fcc nickel / DFT-PBEsol / volume per atom 10.4 Å³ per atom [experiment: volume 10.94 Å³/atom (diffraction)]
CaMgS2 (R-3m, #166) / r²SCAN+D3(BJ) / computed energy gap 3.23 eV
ordered Sc0.5In0.5N (P3m1, #156) / AM05 / electron band mass 0.21 m_0
ordered InSe0.5S0.5 (Pmn21, #31), at 4 gigapascals / DFT-PBE (remark: doubtful: the gap is so narrow that the bands may be inverted) / hole conductivity effective mass (directional harmonic mean) 0.247 m_0
SrInGe (Pnma, #62), +3% strain applied along the [100] axis / DFT-PBE / electronic density of states near the Fermi level (within about 0.4 eV) 0.365 states/eV per atom / E_strain 4.729 meV/atom / uniaxial stress σ (positive in tension) 1.657 GPa
NaBiHfTiO6 (F-43m, #216) / MACE-MPA-0+D3(BJ) (machine-learned potential) / formation energy from the elements -2.65 eV atom⁻¹
CaZnGe2O6 (P4/mmm, #123) / DFT-PBEsol (remark: doubtful) / hole conductivity effective mass (directional harmonic mean) 1.092 m_0
ordered InP0.8As0.2 (Imm2, #44) / GFN1-xTB (tight binding) / B0 64 GPa